Q: What does GGA-PBEsol give for tetragonal Sc8Si5C [I-4]?
A: The lowest optical phonon at the zone centre (negative if imaginary) is 73.44 cm⁻¹.

Q: What does GGA-PBEsol give for tetragonal ZrNi2Si2 [I4/mmm]?
A: The resistivity times mean free path, ρλ (along c) is 7.075 10⁻¹⁶ Ω m².

Task: estimate the AM05 result for orthorhombic BaCa2O3 [Immm].
Answer: energy of formation -2.9 eV per atom

Q: What does HSE06+D3(BJ) give for rhombohedral Sb2Se2Te [R3m] (+2.4% [1-100] uniaxial strain)?
A: The volume is 27 Å³ per atom.
Measurements on unstrained Sb2Se2Te (R3m) find a volume of 28.79 Å³/atom (diffraction).

Task: estimate the GGA-PBEsol result for orthorhombic ZnY3N [Pmmm].
Answer: energy of formation -0.8 eV per atom

Task: estimate the GGA-PBEsol result for trigonal InMnGaF6 [P312] (+1.5% (0001) biaxial strain).
Answer: volume 16 Å³ per atom

Q: What does r2SCAN+SOC give for Hf3Sc2Zn [P4/mmm]?
A: The volume is 21 Å³ per atom.

Q: What does GGA-PBEsol give for trigonal AlSc2In3N6 [P3m1]?
A: The volume is 11 Å³ per atom.

Task: estimate the r²SCAN result for orthorhombic BeCd4Se3Te2 [Imm2] (remark: doubtful).
Answer: static permittivity 11

Q: What does r2SCAN0+SOC give for orthorhombic Pb3GeS4 [Amm2]?
A: The calculated smallest direct gap is 1.957 eV.

Task: estimate the GGA-PBEsol result for Sc2Ru2Al [Immm].
Answer: elastic Debye temperature 317.8 K

Q: What does DD-RSH-CAM give for monoclinic Sr2YAgS4 [P2/m] (lattice fixed to that of Sr2YAgSe4)?
A: The calculated band gap is 2.9 eV.

Q: What does LDA give for orthorhombic TaVAl [Imma]?
A: The energy of formation is -0.2 eV per atom.

Task: estimate the GGA-PBEsol result for tetragonal YScCu2 [P4/mmm].
Answer: energy of formation -0.2 eV per atom

Q: What does r2SCAN+rVV10 give for rhombohedral K2MoBr6 [R-3]?
A: The volume is 30 Å³ per atom.

Q: What does LDA give for skippenite (Bi2Se2Te) (remark: without LO-TO splitting)?
A: The top optical phonon is 168 cm⁻¹.
Experiment gives it a highest zone-centre phonon of 159 cm⁻¹ (rhombohedral tetradymite-type, 300 K, polarised micro-Raman).

Task: estimate the GGA-PBEsol result for rhombohedral Ti2N [R-3m] (remark: doubtful: the cell is unstable against strain in DFT).
Answer: elastic constant C11 341.2 GPa, elastic constant C12 111.7 GPa, elastic constant C13 92.91 GPa, elastic constant C33 312.0 GPa and elastic constant C44 -2.97 GPa

Q: What does GGA-PBEsol give for B2 RuAl [Pm-3m] (-0.5% (110) biaxial strain)?
A: The electron-phonon coupling constant λ is 0.355 and the electrons' mean free path at 300 K is 9.153 nm.

Task: estimate the HSE06 result for ilmenite CdSnO3 (-2.4% (10-10) biaxial strain).
Answer: calculated smallest direct gap 2.920 eV
Experiment gives unstrained CdSnO3 (ilmenite, R-3) a band gap of 3.07 eV.

Task: estimate the HSE06 result for KTlI2 [R3m].
Answer: bulk modulus 12 GPa

Q: What does AM05 give for orthorhombic Mo2Rh3Ag3 [Amm2] (remark: doubtful: it includes the strain energy of another functional's geometry)?
A: The energy of formation is 0.3 eV per atom.

Task: estimate the WC result for triclinic AlPO2S2 [P1].
Answer: volume 18 Å³ per atom

Task: estimate the GGA-PBEsol result for tetragonal AlTiTa [P4/nmm].
Answer: volume 17 Å³ per atom

Q: What does HSE06 give for monoclinic Pd2PtSn4 [C2/m]?
A: The energy of formation is -0.6 eV per atom.